Simulation summary

When Al2PSb (No. 115) (-1% biaxial strain in the (110) plane) is calculated with optPBE-vdW, the volume is 25.1 Å³/atom.
We ran r2SCAN+D3(BJ) on H2InI5 (No. 1) and found that its volume is 36.3 Å³/atom.
When TiVC2 (No. 166) is calculated with MACE-MPA-0 (machine-learned potential), the volume is 9.5 Å³/atom.
When NbCdI4 (No. 12) is calculated with HSE06+D3(BJ), the volume is 31.1 Å³/atom.
We ran r2SCAN+D3(BJ) on Ba2LaNbO6 (No. 12) and found that its volume is 16.0 Å³/atom. Measurements on it find a volume of 15.61 Å³/atom (300 K, diffraction).
We ran AM05 on LiTlZrF6 (No. 149) (+1.5% biaxial strain in the (0001) plane) and found that its volume is 17.8 Å³/atom.
We ran r2SCAN+D3(BJ) on ZrTiSe6 (No. 6) and found that its volume is 22.8 Å³/atom.
When TiCu2Al (No. 225) (-1.5% uniaxial strain along [110]) is calculated with HISS, the volume is 13.3 Å³/atom. As measured, unstrained TiCu2Al (Fm-3m) has a volume of 13.66 Å³/atom (diffraction).
When In4GaPAs4 (No. 44) is calculated with GGA-PBEsol, the volume is 26.4 Å³/atom.
When Ba2Lu2O5 (No. 123) (-1.5% biaxial strain in the (001) plane) is calculated with r2SCAN+D4, the volume is 16.8 Å³/atom.
When MgZn7SSe7 (P3m1) is calculated with r²SCAN, the volume is 22.8 Å³/atom.
We ran GGA-PBEsol on chalcostibite CuSbS2 (Pnma) (+3% uniaxial strain along [100]) and found that its volume is 20.3 Å³/atom. Experimentally, unstrained CuSbS2 (Pnma) has a volume of 20.70 Å³/atom (diffraction).
When Ga2AlB3N2P4 (No. 8) (+0.75% biaxial strain in the (001) plane) is calculated with GGA-PBEsol, the volume is 13.2 Å³/atom.
When Ga4Al2N4SbP (No. 8) (+3% biaxial strain in the (100) plane) is calculated with HSE06, the volume is 15.3 Å³/atom.
We ran r2SCAN+rVV10 on Hg3Zn3Se5Te (P3m1) and found that its volume is 26.6 Å³/atom.
When fluorite-type CoSi2 (No. 225) (+1% biaxial strain in the (111) plane) is calculated with LDA, the volume is 12.5 Å³/atom. As measured, unstrained CoSi2 (Fm-3m) has a volume of 12.87 Å³/atom (diffraction).
When InGa2AlAs4 (No. 25) (+1.6% biaxial strain in the (001) plane) is calculated with r2SCAN+D3(BJ), the volume is 24.2 Å³/atom.
When TaWV2C4 (No. 156) is calculated with GGA-PBEsol, the volume is 10.0 Å³/atom.
We ran PET-OMat-S (machine-learned potential) on V2MnRu2Ir (No. 139) (remark: not the ground state) and found that its volume is 13.9 Å³/atom.
We ran MACE-MPA-0 (machine-learned potential) on Pd4AlGa3 (No. 229) and found that its volume is 14.8 Å³/atom.
We ran GGA-PBEsol on HfTi2Ga3 (No. 164) and found that its volume is 16.3 Å³/atom.
When ScTaO4 (No. 12) is calculated with BEEF-vdW, the volume is 14.1 Å³/atom.
We ran LDA on YSc3In2N6 (No. 156) and found that its volume is 11.9 Å³/atom.
When HfZr4Ag (No. 123) is calculated with r²SCAN, the volume is 22.1 Å³/atom.
When Sr2AuCu (No. 225) is calculated with HSE06, the volume is 28.4 Å³/atom.
When GaAlN2 (I-42d) (-0.75% biaxial strain in the (001) plane) is calculated with PET-OMat-S (machine-learned potential), the volume is 11.1 Å³/atom.
When Fe3Ge (No. 221) (-1.6% biaxial strain in the (001) plane) is calculated with HSE06, the volume is 12.8 Å³/atom. Experiment gives unstrained Fe3Ge (P63/mmc) a volume of 12.21 Å³/atom (diffraction).
We ran HSE06 on MnTe (F-43m) and found that its volume is 33.1 Å³/atom. Experimentally, MnTe (P63/mmc) has a volume of 25.70 Å³/atom (300 K, diffraction).
We ran LDA on Zr4P2SeS3 (No. 6) and found that its volume is 19.9 Å³/atom.
When ZrTiNbN3 (P3m1) is calculated with r²SCAN, the volume is 10.8 Å³/atom.
We ran GGA-PBEsol on InGa5AlP7 (No. 160) and found that its volume is 20.9 Å³/atom.
We ran SCAN on Pb2SnS2Te (No. 164) (+1.2% uniaxial strain along [0001]) and found that its volume is 28.3 Å³/atom.